DFT results

Crystal & Space group & Case & Functional & Remark & Result & measured \\
\hline
Ge1 Pd1 Sc1 & P31m, trigonal & $\mathrm{Pb_{Ge}}$ defect (next to 6 Pd and 3 Sc), 1 of 9 replaced & GGA-PBEsol & - & substitution energy 1.36 eV & - \\
Ag2 Au4 Pd5 & P$\bar{1}$, triclinic & $\mathrm{Li_{Ag}}$ defect, 1 of 6 replaced & HSE & doubtful: it includes the strain energy of another functional's geometry & substitution energy -1.03 eV & - \\
AgTeF6 & Fm-3m & neutral Ag vacancy, 32-atom cell, from the pure elements & r2SCAN-L & doubtful: it includes the strain energy of another functional's geometry & formation energy 1.06 eV & - \\
Mo2RuCu & P4mm & (110) surface, 4.5 Å film & DFT-LDA & doubtful: it includes the strain energy of another functional's geometry & surface energy 2.26 J/m² & - \\
Au1 Sb1 Sn1(001) slab & P2$_{1}$3, cubic & slab thickness = 6.6 Å & HSE & doubtful: it includes the strain energy of another functional's geometry & surface energy 0.47 J/m² & - \\
Fe3Al & Fm-3m & Sb substituting for Al, 1 in 8 & GGA-PBEsol & - & density of states within about 0.4 eV of the Fermi level 0.971 states/eV per atom; spin polarisation near the Fermi level -20.29 %; largest spin moment on one atom 2.446 μB & - \\
Ge1 Mn2 Ni3 & R$\bar{3}$m, rhombohedral & $\mathrm{Sb_{Ge}}$ defect, 1 of 4 replaced & DFT-LDA & - & density of states within about 0.4 eV of the Fermi level 0.650 states/eV per atom; spin polarisation near the Fermi level -24.53 %; net spin moment of the cell 34.87 μB; largest spin moment on one atom 3.929 μB & - \\
Ca1 La2 N4 Th1(100) slab & I4/mmm, tetragonal & slab thickness = 5.1 Å & HSE & - & electron affinity 1.31 eV & - \\
Ca1 Ga1 Ge1 Rh2 & I4mm, tetragonal & - & GGA-PBEsol & - & volume 17.7 Å³ per atom & - \\
Zr3GeO & Cmcm & (110) surface, 6.7 Å film & r²SCAN & - & work function 3.45 eV & - \\
tetragonal InTe & I4/mcm, tetragonal & $\mathrm{Nb_{In}}$ defect (10-fold site), 1 of 16 replaced & HSE & doubtful & calculated widest gap near the Fermi level 0.450 eV; calculated gap between filled and empty levels 0.450 eV & undoped InTe (tetragonal TlSe-type, I4/mcm): band gap = 0.4 eV (77 K, scanning tunnelling spectroscopy) \\
Si1 V3 & Fm$\bar{3}$m, cubic & - & WC & - & density of states within about 0.4 eV of the Fermi level 1.075 states/eV per atom & - \\